First-principles data

PET-OMat-S (machine-learned potential) run on CoNi2Cu3Al6 [Pm] finished: volume = 12.5 Å³/atom
vdW-DF2 run on BeHg2ZnTe4 [R3m] finished: volume = 34.3 Å³/atom
PBEsol run on Ti2NbMoC3 [Cm] finished: volume = 11.4 Å³/atom
r²SCAN run on HfV2C2 [R-3m], +1.5% uniaxial strain along [11-20] finished: volume = 11.7 Å³/atom
r²SCAN run on Rb3KBe2Pb2 [Pm] finished: volume = 36.9 Å³/atom
SevenNet-0 (machine-learned potential) run on Mg2AgO6I [R3], R3 order with 88% unlike pairs finished: volume = 12.0 Å³/atom
PBEsol run on Co3PtNi4 [Cm] finished: volume = 11.1 Å³/atom
r²SCAN run on SrCa3Ir2Ag2N2 [Cmmm] finished: volume = 20.0 Å³/atom
PBEsol run on molybdenum monoboride [I4_1/amd], +1% uniaxial strain along [001] finished: volume = 10.2 Å³/atom; vs measured: unstrained MoB (I41/amd): volume 10.23 Å³/atom (diffraction)
r²SCAN+D3(BJ) run on 1T-Nb2CS2, at 1 GPa finished: volume = 15.7 Å³/atom; vs measured: Nb2CS2 (P-3m1) at ambient pressure: volume 15.82 Å³/atom (diffraction)
r²SCAN run on K2HgSiTe4 [I-42m] finished: volume = 33.8 Å³/atom
LDA run on NiAs-type IrSn, -0.75% biaxial strain in the (11-20) plane finished: volume = 18.9 Å³/atom; vs measured: unstrained IrSn (P63/mmc): volume 19.05 Å³/atom (diffraction)
r²SCAN run on In3AsS3 [Cm], -2.25% biaxial strain in the (010) plane finished: volume = 27.1 Å³/atom
SevenNet-l3i5+D3(BJ) (machine-learned potential) run on Se2Cl [C2/m] finished: volume = 23.5 Å³/atom
r²SCAN run on InGa3Sb3As [R3m] finished: volume = 28.8 Å³/atom
PBEsol run on Ge4P5N3 [R3] finished: volume = 13.9 Å³/atom